Compound, Space group, Case, measured, Method, Remark, Atomic volume [Å³/atom]
Na6Si3OS8, P21/c, -, -, HSE06+D3, -, 20.4
spinel CdSc2S4, -, -, -, r2SCAN+D4, -, 22.1
yttrium nickel silicide (YNiSi3), Cmmm, -, YNiSi3 (Amm2): volume = 16.59 Å³/atom (diffraction), HSE06, -, 16.1
tetragonal barium molybdate(VI), -, geometry optimized with r2SCAN, "volume = 16.67 Å³/atom (298 K, diffraction)", AFQMC, "in a supercell of 12 atoms, carried to the infinite crystal by the RPA", 16.6
lithium platinum boride (Li2Pt3B), P4332, -, volume = 12.84 Å³/atom (diffraction), r2SCAN+D4, -, 12.9
C, Fd-3m, -, volume = 5.67 Å³/atom (diffraction), rev-vdW-DF2, -, 5.7
marcasite-type iron diselenide, Pnnm, -, "volume = 16.51 Å³/atom (148 K, diffraction)", r2SCAN0, -, 16.8
ilmenite FeTiO3, R-3, -, volume = 10.53 Å³/atom (diffraction), RPBE, -, 10.9
Tm-Au compound TmAu3, Pmmn, -, volume = 18.83 Å³/atom (diffraction), PBEsol, -, 18.6
lead tetroxide, P42/mbc, -, "volume = 18.20 Å³/atom (293 K, diffraction)", r2SCANh, -, 18.6
zinc hexathiohypodiphosphate, C2/m, -, -, HSEsol, -, 20.2
rocksalt baria, Fm-3m, -, -, revPBE+D3, -, 21.3
A15 Zr3Au, Pm-3n, -, volume = 20.64 Å³/atom (diffraction), PBE, -, 21.1
cubic Laves phase ytterbium dialuminide, -, -, -, vdW-DF-cx, -, 19.8
CaTi2O4-type magnesium chromite, -, -, "MgCr2O4 (Fd-3m): volume = 10.32 Å³/atom (293 K, diffraction)", revPBE, -, 9.7
zincblende gallium mononitride, F-43m, -, GaN (P63mc): volume = 11.52 Å³/atom (diffraction), r2SCANh, -, 11.3
hcp elemental erbium, -, -, volume = 30.64 Å³/atom (diffraction), HSEsol, -, 30.5
Sc5Ga3, P63/mcm, -, -, r2SCAN, -, 21.0
tetragonal potassium trifluorocuprate(II), I4/mcm, -, volume = 13.49 Å³/atom (diffraction), RPBE, -, 15.9
alpha-trimagnesium diantimonide, -, -, volume = 26.18 Å³/atom (diffraction), B3LYP, -, 27.0
gadolinium manganite, Pnma, -, volume = 11.59 Å³/atom (diffraction), HSE06, -, 11.6
indium trifluoride, R-3c, -, volume = 15.19 Å³/atom (diffraction), rVV10, -, 14.6
thallium bismuth disulfide, R-3m, -, "volume = 26.59 Å³/atom (295 K, diffraction)", rVV10, -, 27.9
L12-ordered Fe3Pt, -, -, volume = 12.97 Å³/atom (diffraction), PBE+D3, -, 12.6
H2 Mg7 O16 Si4, C2, -, H2 Mg7 O16 Si4 (Pmma): volume = 9.28 Å³/atom (diffraction), vdW-DF-cx, -, 9.4
rocksalt lanthanum monoselenide, Fm-3m, -, volume = 27.60 Å³/atom (diffraction), B3LYP, -, 29.4
Nd2Te3, Pnma, -, "volume = 31.72 Å³/atom (153 K, diffraction)", HSE06+D3, -, 30.8
sanmartinite (zinc tungsten oxide), -, -, volume = 11.03 Å³/atom (diffraction), PBEsol, -, 10.9
Li2ZnSnSe4, Pc, -, "volume = 24.45 Å³/atom (296 K, diffraction)", PBEsol, -, 24.4
cesium zinc tin selenide (Cs2ZnSn3Se8), P212121, -, "volume = 32.44 Å³/atom (293 K, diffraction)", PBE0, it relaxed far from the starting structure, 36.1
LaRu4Sb12, Im-3, -, -, rev-vdW-DF2, -, 24.1
MoI2, Cmce, -, volume = 34.64 Å³/atom (diffraction), B3LYP, it relaxed far from the starting structure, 44.4